When BaZr<sub>2</sub>O<sub>5</sub> (space group C2/m) is calculated with r²SCAN+rVV10 (remark: doubtful: it includes the strain energy of another functional's geometry), the formation energy per atom is -3.6 eV atom⁻¹.

When MgSnSb<sub>2</sub> (space group R3m) is calculated with MACE-MPA-0 (machine-learned potential), the formation energy per atom is -0.1 eV atom⁻¹.

We ran SevenNet-0 (machine-learned potential) on GeHfO<sub>3</sub> (space group I4/m) and found that its formation energy per atom is -2.5 eV atom⁻¹.

When In<sub>5</sub>AlP<sub>6</sub> (space group Cm) is calculated with r2SCAN, the formation energy per atom is -0.4 eV atom⁻¹.

We ran PBE on Ta<sub>2</sub>V<sub>3</sub>CN<sub>4</sub> (space group I4/mmm) (remark: doubtful: it includes the strain energy of another functional's geometry) and found that its formation energy per atom is -0.8 eV atom⁻¹.

We ran PET-MAD-S 1.6 (machine-learned potential) on K<sub>2</sub>AgTaS<sub>4</sub> (space group Fddd) and found that its formation energy per atom is -1.2 eV atom⁻¹.

When GeSc<sub>2</sub>Te<sub>4</sub> (space group Cmme) is calculated with PBEsol, the formation energy per atom is -0.8 eV atom⁻¹.

When PbSiAsSb (space group R3m) is calculated with LAK (remark: doubtful: it includes the strain energy of another functional's geometry), the formation energy per atom is 0.1 eV atom⁻¹.

We ran PBEsol on ordered Ga<sub>0.75</sub>Al<sub>0.25</sub>N (space group Cm) and found that its formation energy per atom is -0.8 eV atom⁻¹.

When ordered Ga<sub>0.6</sub>Al<sub>0.4</sub>As<sub>0.4</sub>Sb<sub>0.6</sub> (space group Imm2) is calculated with PET-MAD-S 1.6+D3(BJ) (machine-learned potential), the formation energy per atom is -0.3 eV atom⁻¹.

When ordered Sn<sub>0.25</sub>Ge<sub>0.5</sub>Si<sub>0.25</sub>O<sub>2</sub> (space group Pmmm) is calculated with r²SCAN+rVV10 (remark: doubtful: it includes the strain energy of another functional's geometry), the formation energy per atom is -2.1 eV atom⁻¹.

When ordered Ta<sub>0.5</sub>Nb<sub>0.5</sub>N (space group P3m1) is calculated with PET-OMAD-S (machine-learned potential), the formation energy per atom is -0.9 eV atom⁻¹.

When ordered Hf<sub>0.25</sub>Zr<sub>0.25</sub>Ti<sub>0.5</sub>O<sub>2</sub> (space group Pm) is calculated with PBEsol, the formation energy per atom is -3.3 eV atom⁻¹.

We ran PBEsol on corundum-type Mn<sub>2</sub>O<sub>3</sub> (remark: not the ground state) and found that its formation energy per atom is -1.7 eV atom⁻¹. Experimentally, Mn2O3 (phase not stated) has a formation enthalpy of -971 kJ/mol, or -2.01 eV/atom (298 K).

When ReGe<sub>2</sub> (space group I4/mmm) is calculated with optB86b-vdW, the formation energy per atom is 0.2 eV atom⁻¹. Experiment gives ReGe2 (phase not stated) a formation enthalpy of -8.37 kJ/mol (vapor-tension measurements).

We ran PET-MAD-S 1.6 (machine-learned potential) on Zr3Si3N8 (space group Pm) and found that its formation energy per atom is -1.3 eV atom⁻¹.

We ran vdW-DF2 on PtCoSi (space group P3m1) (remark: doubtful: it includes the strain energy of another functional's geometry) and found that its formation energy per atom is -0.2 eV atom⁻¹.

We ran PBEsol on NiHI (space group P6<sub>3</sub>/mmc) and found that its formation energy per atom is 0.0 eV atom⁻¹.

When ordered InP<sub>0.25</sub>Sb<sub>0.75</sub> (space group Pmm2) is calculated with PBEsol, the formation energy per atom is -0.1 eV atom⁻¹.

When ScGaO<sub>3</sub> (space group R32) is calculated with PBEsol (remark: doubtful: it includes the strain energy of another functional's geometry), the formation energy per atom is -2.7 eV atom⁻¹.

We ran PET-OMAD-S (machine-learned potential) on Ca<sub>3</sub>PSb (space group Pmm2) and found that its formation energy per atom is -0.9 eV atom⁻¹.

When cubic BaZrO3 (space group Pm-3m) is calculated with LDA (remark: doubtful: it includes the strain energy of another functional's geometry), the formation energy per atom is -3.9 eV atom⁻¹. As measured, it has a formation enthalpy of -1780 kJ/mol (298 K, Barin's thermochemical tables).

We ran PBEsol on CoPtSi2 (space group P4/mmm) and found that its formation energy per atom is -0.3 eV atom⁻¹.

When In<sub>4</sub>Al<sub>2</sub>As<sub>5</sub>Sb (space group P1) is calculated with PET-OMat-S+D3(BJ) (machine-learned potential), the formation energy per atom is -0.2 eV atom⁻¹.